DFT results

HSE06 run on Cr2FeGaN in P4/mmm, No. 123 (remark: doubtful) finished: Hill-averaged shear modulus GH = 69.94 GPa, VRH-averaged elastic modulus E = 175.3 GPa, C11 = 252.1 GPa, C12 = 64.80 GPa, C13 = 59.44 GPa, C33 = 201.5 GPa
MVS run on C2H2N2S2 in Pbca, at 4.5 GPa (remark: doubtful: the cells may differ in a second way, such as a distortion that only some of them made, so their differences needn't come from the stated change) finished: calculated E_gap = 3.0 eV
HSE06 run on Cr3HfCN3 in P4/mmm finished: C13 = 92.66 GPa, C33 = 546.8 GPa, C44 = 176.8 GPa, maximum spin magnetic moment on a single atom = 2.686 μ_B, VRH Poisson's ratio = 0.188, polycrystalline P-wave velocity = 8.047 km/s
HSE06@PBE run on Zn2Cd2SSeTe2 in Amm2, No. 38, -0.8% (001) biaxial strain finished: calculated E_gap = 1.3 eV
r²SCAN run on Hf2Al2C3 in C2/m, No. 12 finished: volume = 13 Å3/atom
MACE-MPA-0 (machine-learned potential) run on MgVRh4Ga2 in P4/mmm finished: C44 = 91.95 GPa, VRH Poisson's ratio = 0.336, polycrystalline P-wave velocity = 5.225 km/s, transverse acoustic velocity vT in polycrystalline form = 2.597 km/s, θD^el = 358.8 K
PET-OMat-S (machine-learned potential) run on HfTi3MoSe10 in P3m1, No. 156 (remark: doubtful: it includes the strain energy of another functional's geometry) finished: enthalpy of formation = -1.0 eV/atom
r²SCAN run on Re3Si in Fm-3m, No. 225 finished: electronic DOS in a window of about ±0.2 eV centered on the Fermi energy = 0.685 states/eV per atom, average electron speed at the Fermi level = 4.268 10⁵ m/s, Hill-averaged shear modulus GH = 63.66 GPa, VRH-averaged elastic modulus E = 179.7 GPa, C11 = 412.5 GPa, C12 = 299.5 GPa
PBEsol run on AgSnCl3 in P1, No. 1 finished: enthalpy of formation = -0.8 eV/atom
r²SCAN run on Cd4SSeTe2 in C2/m, No. 12 finished: crystal density = 6.791 g/cc, mean nearest-neighbor separation = 2.850 Å, a-axis lattice constant = 13.79 Å, b-axis lattice constant = 4.115 Å, lattice constant c = 7.140 Å, interaxial angle β in the conventional cell = 99.97 deg
LDA run on K2O in P4_2/mnm, No. 136 finished: calculated E_gap = 0.6 eV
PBEsol run on Pb3Be2S5 in I4/mmm, No. 139 finished: enthalpy of formation = -0.4 eV/atom
r²SCAN run on BaAgGa3 in I4mm, No. 107, sheared by +1.12% between the [001] and [100] axes finished: electronic DOS in a window of about ±0.2 eV centered on the Fermi energy = 0.399 states/eV per atom, ΔE vs. the undeformed cell = 0.365 meV/atom, shearing stress (τ) = 0.424 GPa
ωB97X run on Cd4SSe2Te in P-4m2, No. 115 finished: calculated E_gap = 5.7 eV
optPBE-vdW run on COS in R3m, No. 160, under 2 GPa finished: volume = 18 Å3/atom
PET-OMAD-S (machine-learned potential) run on K4TlInCl6 in C2/m, +1.5% biaxial strain in the (010) plane, other dimensions held finished: ΔE vs. the undeformed cell = 1.882 meV/atom, mean in-plane stress (negative in compression) = 0.631 GPa
PET-OMat-S (machine-learned potential) run on MgPbSnTe3 in P3m1, No. 156, uniaxial strain ε = +3% along [0001] finished: volume = 32 Å3/atom
PBEsol run on GdY3Ti4O12 in Pm, No. 6 (remark: not the ground state) finished: magnetic moment = 0.5 μB per atom
PBEsol run on CoZn3 in I4/mmm, No. 139, cell parameters taken from CoNi3 finished: electronic DOS in a window of about ±0.2 eV centered on the Fermi energy = 0.433 states/eV per atom, average electron speed at the Fermi level = 5.084 10⁵ m/s, maximum spin magnetic moment on a single atom = 0.000 μ_B
MACE-MPA-0 (machine-learned potential) run on Mg2Ti2Ir2InAl in P-4m2, No. 115, -1% (001) biaxial strain finished: volume = 16 Å3/atom
LDA run on MnCo2Al in Fm-3m, -0.75% biaxial strain in the (001) plane finished: magnetic moment = 1.0 μB per atom [lab value: MnCo2Al (Fm-3m): net moment = 1 μB/atom (at 4.2 K, by magnetometry, on a polycrystal)]
HSE06 run on SrAuSeF in P4/nmm, No. 129 finished: volume = 20 Å3/atom
PET-OMat-S (machine-learned potential) run on CoRh4Ni2Cu in P4mm, No. 99 finished: minimum optical phonon frequency ω_min at the Γ point (imaginary modes negative) = 70.54 1/cm
HISS run on FeCo2B4 in Immm (remark: doubtful) finished: volume = 8 Å3/atom
HSE06 run on Sc2Mo2BC2 in P1, No. 1 finished: calculated E_gap = 0.0 eV
r²SCAN run on Pd3AuSn6 in R-3m finished: a-axis lattice constant = 4.419 Å, lattice constant c = 39.40 Å, crystal density = 9.184 g/cc, mean nearest-neighbor separation = 2.765 Å
PBEsol run on CrS in P6_3/mmc, No. 194 (remark: not the ground state) finished: volume = 13 Å3/atom [lab value: volume = 14.81 Å³/atom (diffraction)]
r²SCAN run on Rb2AgHoF6 in I4/m, No. 87 finished: maximum spin magnetic moment on a single atom = 3.882 μ_B
PBEsol run on Sr2SnCl8 in C2/m, No. 12 finished: energy at which optical absorption first reaches 10 per micrometre = 3.774 eV, reflectance at 589 nm = 11.85 %, refractive index n (λ = 589 nm) = 2.049, extinction coefficient at 589 nm = 0.037, refractive index n (λ = 193 nm) = 2.652, extinction coefficient at 193 nm = 0.728
r2SCAN+D3(BJ) run on SrCuSF in P4/nmm, No. 129 finished: volume = 17 Å3/atom [lab value: volume = 16.94 Å³/atom (diffraction)]
rVV10 run on HgMoO4 in I4_1/a, No. 88 finished: crystal density = 7.401 g/cc, mean nearest-neighbor separation = 1.914 Å, a-axis lattice constant = 5.312 Å, lattice constant c = 11.46 Å, ⟨dNN⟩ (Hg site, 4-fold coordination) = 2.469 Å
HSE06 run on AuCuO in P2_1/m, No. 11 finished: volume = 15 Å3/atom